DFT results

| compound | space group | case | measured | functional | remark | result |
|---|---|---|---|---|---|---|
| aluminum arsenide | - | (10-10) film, approximately 14 Å thick, with N on the outermost As sites | - | DFT (PBEsol) | - | ionization potential 4.82 eV |
| InGaSSe | #187 | neutral interstitial Ga, calculated in a cell of 32 atoms | - | PBE+D3(BJ) | - | largest shift of a host atom 0.246 Å |
| Al3InGa4As8 | #160 | - | - | MACE-MPA-0 (machine-learned potential) | - | volume 24.3 Å³ per atom |
| copper | - | (001) film, approximately 11 Å thick, with Pd on the outermost Cu sites | - | DFT (PBE) | - | mean distance to the nearest neighbour 2.569 Å; height between the outermost atoms 9.356 Å; distance from a replaced site to the nearest atom of the rest of the film 2.664 Å |
| MgZn2O3 | #157 | neutral Mg-on-Zn antisite (site 2 of 2), calculated in a cell of 36 atoms | MgZn2O3 (alloy, P63mc): band gap 3.99 eV (film, optical transmission) | HSEsol | - | calculated widest gap near the Fermi level 3.216 eV; calculated gap between filled and empty levels 3.216 eV |
| GaAl5PSb5 | #6 | - | - | r2SCAN+D3(BJ) | doubtful: it includes the strain energy of another functional's geometry | energy of formation -0.27 eV per atom |
| ordered In0.5Ga0.5As | #38 | - | - | revTPSS | doubtful: it includes the strain energy of another functional's geometry | energy of formation -0.22 eV per atom |
| PtNiGe2 | #11 | (010) facet, 3.6 Å thick | - | r2SCAN meta-GGA | - | density of states within about 0.2 eV of the Fermi level 0.467 states/eV per atom |
| TaMoC2 | #187 | (11-20) facet, 5.9 Å thick | - | DFT-LDA | - | calculated band gap 0.00 eV |
| PtPdAuIn | #25 | (110) facet, 4.8 Å thick | - | DFT (PBE) | - | work function 4.80 eV |
| epsilon-tantalum nitride | #189 | - | - | SCAN | - | density of states within about 0.4 eV of the Fermi level 0.108 states/eV per atom |
| BiInSe3 | #11 | - | - | PET-OMat-S+D3(BJ) (machine-learned potential) | - | bulk modulus 35 GPa |
| anti-bixbyite magnesium phosphide | - | substitutional Ge on the P site (site 1 of 2), substituted fraction x = 1/16 | - | PET-OMat-S (machine-learned potential) | - | substitution energy 2.17 eV |
| CoAgCu3 | #44 | (010) facet, 3.6 Å thick | - | EAM (force field) | - | surface energy 1.61 J/m² |
| CdAsSe3 | #148 | - | - | optB88-vdW | - | energy of formation -0.20 eV per atom |
| Li5TlIn | #160 | (11-20) facet, 6.8 Å thick | - | r2SCAN meta-GGA | - | work function 3.72 eV |
| ScAl5N6 | #155 | substitutional C on the N site (site 2 of 3), 16.7% C-doped | - | DFT-LDA | - | calculated widest gap near the Fermi level 2.289 eV; calculated gap between filled and empty levels 0.000 eV |
| TiSnS4 | - | (110) film, about 8 Å thick, orientation given in the ordered crystal's axes, with tellurium in place of the outermost sulfur | - | HSE06 hybrid DFT | - | calculated smallest direct gap 0.746 eV |
| GaAlN2 | P3m1 | (11-20) surface, 7.9 Å film | - | DFT-LDA | - | ionization potential 6.00 eV |
| B1 sodium hydride | - | (110) facet, 5.1 Å thick | - | PBE0@PBE | - | calculated smallest direct gap 4.958 eV |
| PbS | P63mc | - | - | rev-vdW-DF2 | - | lattice constant a 4.107 Å; lattice constant c 7.455 Å |
| ScVTa2O8 | #44 | - | - | MACE-MPA-0 (machine-learned potential) | - | volume 11.9 Å³ per atom |
| ordered TaTe1.25S0.75 | - | sheet | - | r2SCAN meta-GGA | doubtful: it includes the strain energy of another functional's geometry | energy of mixing from TaS2 and TaTe2 as such sheets -16.50 meV/atom |
| gallium arsenide | - | (110) facet, 22.0 Å thick | ionisation energy 5.5 eV (zinc blende, single crystal, (110) face, cleaved in UHV) | HSE06@PBE | - | ionization potential 5.25 eV |
| CdZn5S6 | P3m1 | - | - | SevenNet-0 (machine-learned potential) | - | shear modulus (Hill average) 26.47 GPa; Young's modulus (Hill average) 70.05 GPa; elastic constant C11 103.7 GPa; elastic constant C12 50.88 GPa; elastic constant C13 42.48 GPa; elastic constant C33 115.6 GPa |
| alpha-quartz silica | #154 | (0001) facet, 5.4 Å thick | SiO2 (amorphous): ionisation energy 9.4 eV | r2SCAN0+D4 | - | ionization potential 10.14 eV |
| TiCrCN | R3m | (11-20) surface, 7.4 Å film | - | DFT (PBEsol) | not the ground state | work function 3.99 eV |
| HfZr2SnO8 | #2 | - | - | DFT-LDA | - | calculated band gap 2.52 eV |
| niobium disilicide | #151 | substitutional Hf on the Nb site, substituted fraction x = 1/9 | - | r2SCAN meta-GGA | - | density of states within about 0.4 eV of the Fermi level 0.283 states/eV per atom |
| Pb3SSe2 | #71 | (001) facet, 19.6 Å thick | - | DFT (PBE) | - | mean distance to the nearest neighbour 2.964 Å; distance between the film's outermost nuclei 17.36 Å; shortest distance between two atoms 2.815 Å |
| ScInO3 | #161 | (11-20) facet, 10.8 Å thick | - | DFT (PBE) | - | electron affinity 4.40 eV |
| ordered TaAs0.5P0.5 | #187 | (11-20) facet, 5.0 Å thick | - | PET-OMat-S (machine-learned potential) | - | surface energy 1.84 J/m² |